First-principles data

## Zr2IBr3 (Pm)
r2SCAN+rVV10 results
volume: 27.3 Å³/atom

## Cu3BS3 (R-3)
hybrid DFT (HSE06) results
volume: 18.9 Å³/atom

## orthorhombic CsPO2F2 (Pnma)
PBE0 results
volume: 20.8 Å³/atom
experimental value: volume 19.26 Å³/atom (diffraction)

## monoclinic GeBr3 (C2/m)
HSE06+D3 results
volume: 34.2 Å³/atom

## Ni3B2 (Fm-3m)
DFT (r2SCAN) results
volume: 8.4 Å³/atom

## Ac2CuO4 (I4/mmm)
DFT (r2SCAN) results
volume: 14.6 Å³/atom

## orthorhombic Cs2AuTlGe4 (Pmmn)
r2SCAN+rVV10 results
volume: 33.9 Å³/atom

## Er7Si2Po2 (Imm2)
DFT (r2SCAN) results
volume: 27.0 Å³/atom

## orthorhombic NaMnCl4 (Fdd2)
r2SCAN+U results
volume: 24.3 Å³/atom

## monoclinic BaSb2 (P21/m)
DFT-PBE results
volume: 36.1 Å³/atom
experimental value: volume 35.13 Å³/atom (diffraction)

## rhombohedral MoS2 (R3m)
DFT-PBE results
volume: 21.8 Å³/atom
experimental value: MoS2 (P63/mmc): volume 17.86 Å³/atom (diffraction)

## GaMo2O6 (P42/mnm)
DFT-PBEsol results
volume: 10.5 Å³/atom

## monoclinic CsAsS2 (P21/c)
DFT (r2SCAN) results
volume: 35.7 Å³/atom

## tetragonal Rb3Zr2F11 (I4/mmm)
DFT (r2SCAN) results
volume: 19.9 Å³/atom

## NaAlS2 (I-42d)
r2SCAN+rVV10 results
volume: 22.1 Å³/atom

## monoclinic As2O5 (C2/c)
DFT (r2SCAN) results
volume: 11.5 Å³/atom
experimental value: As2O5 (P212121): volume 12.07 Å³/atom (diffraction)

## rhombohedral RbTa(BO3)2 (R-3c)
DFT (r2SCAN) results
volume: 13.2 Å³/atom

## hexagonal HfCo5 (P6/mmm)
DFT (r2SCAN) results
volume: 12.8 Å³/atom

## half-Heusler TiCoSb
DFT (r2SCAN) results
volume: 16.7 Å³/atom

## rhombohedral NiHfF6 (R-3)
r2SCAN+U results
volume: 14.2 Å³/atom

## tetragonal SmAu4Cd2 (I4/mmm)
DFT (r2SCAN) results
volume: 20.2 Å³/atom

## SiNF (P213)
DFT (r2SCAN) results
volume: 9.9 Å³/atom

## tetragonal K2NiBr2Cl2 (I4/mmm)
r2SCAN+rVV10 results
volume: 26.3 Å³/atom

## TiRuP (P-62m)
r2SCAN+rVV10 results
volume: 13.6 Å³/atom

## cubic InOF (F-43m)
DFT (r2SCAN) results
volume: 11.7 Å³/atom
experimental value: InOF (Fddd): volume 12.48 Å³/atom (diffraction)

## NaSCN (Pnma)
DFT-PBE results
volume: 20.0 Å³/atom
experimental value: volume 19.36 Å³/atom (diffraction)

## tetragonal NaInPb (P4/nmm)
DFT (r2SCAN) results
volume: 30.0 Å³/atom

## PdBeAs (P4/nmm)
DFT (r2SCAN) results
volume: 14.1 Å³/atom

## monoclinic Li2MgPb5 (C2/m)
DFT (r2SCAN) results
volume: 26.8 Å³/atom

## orthorhombic Sc3Pt4Ge4 (Immm)
DFT (r2SCAN) results
volume: 17.1 Å³/atom

## rhombohedral K3(CO3)F (R-3c)
DFT (r2SCAN) results
volume: 16.0 Å³/atom
experimental value: volume 16.27 Å³/atom (diffraction)

## CoMnGaO4 (Imma)
r2SCAN+U+rVV10 results
volume: 10.5 Å³/atom